DFT results

YGaGe [P3m1, #156], neutral Ge vacancy, 24-atom cell, μ_i = μ_i(pure element); DFT-LDA (remark: doubtful: it includes the strain energy of another functional's geometry); defect formation energy 1.1 eV
TaMnTe₂, neutral Te vacancy (4-fold site) in a sheet, periodic cell with 32 atoms; HSE; density of states within about 0.4 eV of the Fermi energy 0.275 states/eV per atom; spin polarisation of the electronic states near the Fermi level -9.51 %; largest on-site spin moment 3.549 μ_B
TiZn6 [R-3m], (0001) surface, 20.7 Å film; HSE; density of states within about 0.2 eV of the Fermi energy 0.352 states/eV per atom
V₂TiGa₂ [P4/mbm, #127]; HSE; density of states within about 0.4 eV of the Fermi energy 0.579 states/eV per atom
MnAgIn₂Se₂S₂ [Fmm2, #42]; HSE; calculated energy gap 0.0 eV
YCuS2 [Pnma]; HSE; lattice constant a 13.45 angstrom; unit cell dimension b 3.963 angstrom; c 6.257 angstrom; density 4.312 g/cm3; average nearest-neighbour interatomic distance 2.405 angstrom; min. internuclear distance 2.303 angstrom; vs expt.: a = 13.453, b = 3.981, c = 6.291 Å (X-ray diffraction, on the paper's own axes)
HfSnS₄ [C2/c, #15], isolated sheet, 2-layer slab; HSE06+D3; average nearest-neighbour interatomic distance 2.517 angstrom; thickness between the outermost atoms 9.045 angstrom; average interlayer spacing 6.133 angstrom
Zr₄TiC₅ [C2/m, #12], Sc replacing Zr (site 1 of 2), sublattice concentration 1/12; r²SCAN; lattice constant a 5.689 angstrom; unit cell dimension b 3.282 angstrom; c 13.49 angstrom; average of the 6 shortest interatomic distances from the doping site 2.351 angstrom; relative change in volume per atom -0.222 %
Y₈AuGe₅ [I4̄, #82], neutral Y vacancy (next to 1 Au and 2 Ge), periodic cell with 28 atoms; r²SCAN+SOC; density of states within about 0.4 eV of the Fermi energy 0.449 states/eV per atom
CrGa₄ [R3̄m, #166], Ti replacing Cr, sublattice concentration 1/5; GGA-PBEsol; ΔE_sub 1.2 eV
(110)-oriented TaPdZn₂ surface [P4/mmm, #123], t_film = 10.1 Å; HSE (remark: doubtful: it includes the strain energy of another functional's geometry); surface energy 1.8 J/m2
Hf3TiO8 [Immm]; r²SCAN; Hill shear modulus 108.9 GPa; E_Hill 281.6 GPa; alloy formation enthalpy from the P42/mnm parent compounds TiO₂ and HfO₂ 20.00 meV/atom; isotropic Poisson ratio (VRH) 0.293; polycrystalline P-wave velocity 6.741 km s⁻¹; polycrystalline transverse sound velocity 3.646 km s⁻¹
AgCu2SbSe4 [I-42m], neutral Ag-on-Se antisite, 32-atom cell; r²SCAN; mean outward relaxation of the nearest neighbours around the defect 0.285 angstrom; displacement d_max of the most displaced host atom 0.576 angstrom
(010)-oriented Ag₂CdSiS₃Te surface [Cm, #8], t_film = 3.9 Å; TM; electron affinity 3.6 eV
(001)-oriented BaTeSe₂ surface [C2/c, #15], t_film = 3.6 Å; MGGAC; IP 5.1 eV
Sr2Cu3Ga4Ge [P-4m2]; SCAN+rVV10; ΔE_f -0.4 eV/atom
MoO3-II [P21/m], Zn substituting for Mo, 25% Zn; r²SCAN+rVV10; total spin moment per cell 4 μ_B; largest on-site spin moment 1.591 μ_B
Mg₃ZnIn₂ [P4/mmm, #123]; MACE-MPA-0 (machine-learned potential); ΔE_f -0.1 eV/atom
B2 IrAl [Pm-3m], Zn substituting for Ir, 1 in 16; HSE; density of states within about 0.4 eV of the Fermi energy 0.112 states/eV per atom
Zr5Al3 [I4/mcm], (101) surface, 4.8 Å film; GGA-PBEsol; surface energy 1.8 J/m2
(101̄0)-oriented ThNF surface [R3̄m, #166], t_film = 3.4 Å; HSE; surface energy 1.2 J/m2
MgSc₆In [P4/mmm, #123], Cd replacing Sc (next to 2 In, 2 Mg and 8 Sc), sublattice concentration 1/24; HSE; density of states within about 0.4 eV of the Fermi energy 1.012 states/eV per atom
BaSrPt₈B₂ [P6/mmm, #191], neutral Ba self-interstitial, 36-atom cell, μ_i = μ_i(pure element); SevenNet-0 (machine-learned potential) (remark: doubtful: a label or description may not fit the structure that was computed); defect formation energy 3.4 eV
MnCr₂TeO₈ [Cmmm, #65], neutral antisite Mn on the Cr sublattice, 24-atom cell, μ_i = μ_i(pure element); GGA-PBEsol (remark: not the ground state); defect formation energy 0.7 eV